| Crystal | Space group | System | Method | Remark | ω_max(Γ) [cm-1] | lab value |
|---|---|---|---|---|---|---|
| rhombohedral Bi | R-3m | +1.5% biaxial strain in the (0001) plane | DFT (PBEsol) | without LO-TO splitting | 95 | unstrained Bi (A7, R-3m): highest zone-centre phonon 2.9 THz (A1g mode, pump-probe coherent phonon) |
| tetragonal AuCsI3 | I4/mmm | - | DFT (PBE) | without LO-TO splitting | 187 | - |
| GeO8Si3 | C2/m | (001)-plane biaxial strain: -2.4%, cell clamped out of plane | SevenNet-0 (machine-learned potential) | without LO-TO splitting | 984 | - |
| scandium indium nitride Sc2InN3 | P4/mmm | uniaxial [001] strain of +4.5%, laterally clamped | DFT (PBEsol) | without LO-TO splitting | 557 | - |
| RuCoNi3Al5 intermetallic | Amm2 | - | PET-OMat-S (machine-learned potential) | without LO-TO splitting | 395 | - |
| magnesium tin zinc oxide MgSnZn2O4 | P3m1 | - | SevenNet-l3i5 (machine-learned potential) | without LO-TO splitting | 545 | - |
| rocksalt InN | - | (001)-plane biaxial strain: -2.25%, cell clamped out of plane | DFT (PBEsol) | without LO-TO splitting | 354 | InN (F-43m): highest zone-centre phonon 457 cm⁻¹ (film, Raman scattering) |
| InS2SbTe | Imm2 | - | DFT (PBE) | without LO-TO splitting | 289 | - |
| strontium aluminum tin oxide SrAl2SnO6 | R32 | - | SevenNet-0 (machine-learned potential) | without LO-TO splitting | 754 | - |
| WMoS3Te | P3m1 | +1.5% biaxial strain in the (0001) plane | PET-OMat-S+D3(BJ) (machine-learned potential) | without LO-TO splitting | 442 | - |
| indium scandium aluminum nitride InSc4Al2N7 | I4mm | - | PET-MAD-S 1.6 (machine-learned potential) | without LO-TO splitting | 793 | - |
| NbMo intermetallic | Cmmm | - | DFT (PBEsol) | without LO-TO splitting | 253 | - |
| yttrium scandium gallium nitride Y2ScGaN4 | P4mm | - | r2SCAN meta-GGA | without LO-TO splitting | 766 | - |
| mercury zinc sulfide HgZn3S4 | Pm | under 4.5 GPa pressure | DFT (PBEsol) | without LO-TO splitting | 368 | - |
| rutile SnO2 | P42/mnm | -0.75% biaxial strain in the (110) plane | PET-MAD-S 1.6+D3(BJ) (machine-learned potential) | without LO-TO splitting | 784 | unstrained SnO2 (rutile, P42/mnm): highest zone-centre phonon 779.5 cm⁻¹ (powder, 80 K, Raman spectroscopy) |
| AsGaInSb | Pmm2 | in the InGaPSb lattice | MACE-MPA-0 (machine-learned potential) | without LO-TO splitting | 237 | - |